First-principles data

| crystal | space group | system | method | result | expt. |
|---|---|---|---|---|---|
| rhombohedral CNTaV | R-3m, rhombohedral | - | r2SCAN | density 10.73 g/cm^3; average nearest-neighbor distance ⟨d$_{NN}$⟩ 2.115 Å; lattice parameter a 3.048 Å; lattice parameter c 29.75 Å; V-site bond length averaged over the 6 nearest neighbours 2.109 Å | - |
| Rh4Ru | R-3m | - | PBEsol | density 12.64 g/cm^3; average nearest-neighbor distance ⟨d$_{NN}$⟩ 2.655 Å; lattice parameter a 2.669 Å; lattice parameter c 32.74 Å; Ru-site bond length averaged over the 12 nearest neighbours 2.658 Å | - |
| boric oxide-II | - | - | PBEsol | density 3.078 g/cm^3; average nearest-neighbor distance ⟨d$_{NN}$⟩ 1.429 Å; lattice parameter a 7.840 Å; b lattice parameter 4.630 Å; lattice parameter c 4.139 Å; min. NN distance for B 1.382 Å | density 3.11 g/cm³ (B2O3-II), a = 7.803 Å (XRD, on the paper's own axes) |
| tetragonal AsFePd | P4/nmm, tetragonal | - | r2SCAN | density 8.825 g/cm^3; average nearest-neighbor distance ⟨d$_{NN}$⟩ 2.574 Å; lattice parameter a 3.744 Å; lattice parameter c 6.368 Å; As-site bond length averaged over the 5 nearest neighbours 2.571 Å | - |
| orthorhombic Co$_2$Fe$_3$IrRh$_2$ | Fmmm, orthorhombic | - | PBEsol | density 11.82 g/cm^3; average nearest-neighbor distance ⟨d$_{NN}$⟩ 2.557 Å; lattice parameter a 7.158 Å; b lattice parameter 7.304 Å; lattice parameter c 7.348 Å; Fe-site bond length averaged over the 12 nearest neighbours 2.570 Å | - |
| cubic Co$_7$Mn | Fm-3m, cubic | +1% biaxial strain in the (001) plane | PBEsol | density 9.269 g/cm^3; average nearest-neighbor distance ⟨d$_{NN}$⟩ 2.447 Å; distance from manganese to the closest atom in its first coordination shell 2.447 Å; longest Mn–X distance (X = first-shell neighbor) 2.473 Å; ε$_{zz}$ (z normal to the (001) plane) -1.099 % | - |
| monoclinic Ca$_2$SiTe$_4$ | P2$_1$/m, monoclinic | - | HSE06 | density 4.552 g/cm^3; average nearest-neighbor distance ⟨d$_{NN}$⟩ 2.698 Å; lattice parameter a 7.318 Å; b lattice parameter 7.579 Å; lattice parameter c 8.505 Å; conventional-cell β 106.9 degrees | - |
| tetragonal Al$_3$Fe$_2$Ru | P4/mmm, tetragonal | - | r2SCAN | density 6.370 g/cm^3; average nearest-neighbor distance ⟨d$_{NN}$⟩ 2.532 Å; lattice parameter a 3.042 Å; lattice parameter c 8.275 Å; Ru-site bond length averaged over the 14 nearest neighbours 2.743 Å | - |
| monoclinic IrS$_4$Tl$_4$ | C2/m, monoclinic | - | PBEsol | density 9.441 g/cm^3; average nearest-neighbor distance ⟨d$_{NN}$⟩ 2.577 Å; lattice parameter a 10.51 Å; b lattice parameter 7.035 Å; lattice parameter c 5.473 Å; conventional-cell β 98.56 degrees | - |
| monoclinic Ge$_3$Hf$_2$Nb$_2$ | C2/m, monoclinic | - | r2SCAN | density 9.957 g/cm^3; average nearest-neighbor distance ⟨d$_{NN}$⟩ 2.698 Å; lattice parameter a 10.73 Å; b lattice parameter 3.640 Å; lattice parameter c 7.042 Å; conventional-cell β 112.7 degrees | - |
| triclinic AlC$_4$Cs$_2$O$_{12}$Sc | P-1, triclinic | - | HSE06 | density 3.394 g/cm^3; average nearest-neighbor distance ⟨d$_{NN}$⟩ 1.529 Å; lattice parameter a 4.888 Å; b lattice parameter 7.324 Å; lattice parameter c 8.551 Å; Sc-site bond length averaged over the 6 nearest neighbours 2.087 Å | - |
| tetragonal BePb$_3$S$_4$ | I-42m, tetragonal | - | r2SCAN | density 5.472 g/cm^3; average nearest-neighbor distance ⟨d$_{NN}$⟩ 2.418 Å; lattice parameter a 6.204 Å; lattice parameter c 11.96 Å; Pb-site bond length averaged over the 4 nearest neighbours 2.863 Å | - |
| tetragonal Cd$_4$CuPd$_5$ | P4/mmm, tetragonal | - | r2SCAN | density 10.67 g/cm^3; average nearest-neighbor distance ⟨d$_{NN}$⟩ 2.758 Å; lattice parameter a 3.036 Å; lattice parameter c 17.65 Å; mean radius of the first coordination shell around the cadmium site 2.925 Å | - |
| trigonal Al$_2$O$_6$ScY | P-3m1, trigonal | - | PBEsol | density 4.286 g/cm^3; average nearest-neighbor distance ⟨d$_{NN}$⟩ 1.921 Å; lattice parameter a 3.330 Å; lattice parameter c 11.45 Å; Y-site bond length averaged over the 6 nearest neighbours 2.216 Å | - |
| hexagonal AuBiO$_2$ | P6$_3$/mmc, hexagonal | - | HSE06 | density 9.902 g/cm^3; average nearest-neighbor distance ⟨d$_{NN}$⟩ 2.107 Å; lattice parameter a 3.725 Å; lattice parameter c 12.22 Å; Au-site bond length averaged over the 2 nearest neighbours 2.013 Å | - |
| orthorhombic Ir$_5$Ni | Cmmm, orthorhombic | - | PBEsol | density 20.77 g/cm^3; average nearest-neighbor distance ⟨d$_{NN}$⟩ 2.651 Å; lattice parameter a 3.796 Å; b lattice parameter 11.38 Å; lattice parameter c 3.773 Å; Ir-site bond length averaged over the 12 nearest neighbours 2.679 Å | - |